First-principles data

formula & symmetry & system & functional & volume per atom [Å^3/atom] & experimental value \\
\hline
rock salt barium monoselenide & - & -1% equibiaxial strain in (001) & SevenNet-0+D3(BJ) (machine-learned potential) & 35 & unstrained BaSe (Fm-3m): volume 35.94 Å³/atom (diffraction) \\
ordered In$_{0.5}$Ga$_{0.5}$N & R$\bar{3}$m & - & SevenNet-l3i5 (machine-learned potential) & 11 & - \\
antiperovskite Sr$_3$NSb & - & - & DFT-PBEsol & 27 & - \\
beta-cristobalite silicon(IV) oxide & I$\bar{4}$2d & - & DFT-PBEsol & 15 & SiO2 (P3221): volume 12.57 Å³/atom (diffraction) \\
NiCu3 & P4/mmm & - & DFT-PBEsol & 11 & - \\
antifluorite disodium telluride & - & at 1.5 gigapascals & DFT (LDA) & 28 & Na2Te (Fm-3m) at ambient pressure: volume 32.42 Å³/atom (diffraction) \\
CdMgTe2 & P3m1 & - & DFT-PBEsol & 34 & - \\
half-Heusler PdTiGe & - & at 20 gigapascals & PET-OMat-S+D3(BJ) (machine-learned potential) & 15 & PdTiGe (P-62m) at ambient pressure: volume 15.52 Å³/atom (293 K, diffraction) \\
rock salt NaCl & - & - & DFT-PBEsol & 22 & volume 22.42 Å³/atom (295 K, diffraction) \\
NbZrC$_2$ & P4/mmm & (1+1) SL & DFT-PBE & 12 & - \\
galena (PbS) & Fm-3m & at 3 GPa & SevenNet-0 (machine-learned potential) & 26 & PbS (Fm-3m) at ambient pressure: volume 26.15 Å³/atom (diffraction) \\
Zn$_2$CaAs$_2$ & P$\bar{3}$m1 & - & revTPSS & 20 & volume 21.03 Å³/atom (diffraction) \\